First-principles data

According to Stillinger-Weber (force field), HgZnSe2 in I-42d has an elastic constant C44 of 28.79 GPa, a Poisson's ratio (Hill average) of 0.329, a longitudinal speed of sound in a polycrystal of 3.571 km/s, a transverse speed of sound in a polycrystal of 1.804 km/s and an elastic Debye temperature of 205.0 K.

According to DFT (r2SCAN), ordered In0.5Ga2.5BSb4 in R3m (-3% axial strain in the [11-20] direction) has a volume of 26.4 Å³/atom.

According to PBEsol+D3(BJ), zinc aluminum selenide in I-42m (under biaxial strain of -1% in the (110) plane) has a calculated band gap of 1.96 eV. Experiment gives unstrained ZnAl2Se4 (I-4) a band gap of 3.52 eV (13 K, optical energy gap).

According to hybrid DFT (HSE06), Mo2ScSi2 in P4/mbm has an energy of formation of -0.53 eV/atom.

According to vdW-DF-cx, NiRhY in Imma has a volume of 16.1 Å³/atom.

At the DFT-PBEsol level, Ba2LiPd in R3m (with the lattice vectors of Ba2NiLi) shows a lowest optical phonon at the zone centre (negative if imaginary) of 47.13 cm⁻¹.

According to DFT-PBEsol, AuNaSe2Sn in P2/c (remark: without LO-TO splitting) has a top optical phonon of 241 cm-1.

At the DFT (r2SCAN) level, ordered Cd0.25Mg0.75O in Cmmm (remark: without LO-TO splitting) shows a top optical phonon of 594 cm-1.

According to EAM (force field), ZrTiAg in I4mm (+1% uniaxial strain along [100]) has a volume of 19.6 Å³/atom.

At the DFT (r2SCAN) level, AsIrLa in I4_1md (under biaxial strain of -2% in the (100) plane) (remark: without LO-TO splitting) shows a top optical phonon of 260 cm-1.

According to HISS, ordered CaZn0.75Hg0.25As in P1 has a hole mass (harmonic mean over directions) of 0.479 m_e and an energy of mixing from CaZnAs and CaHgAs in the C2/m structure of -8.679 meV/atom.

According to DFT (r2SCAN), C3In5N in P6_3mc has a volume of 16.7 Å³/atom.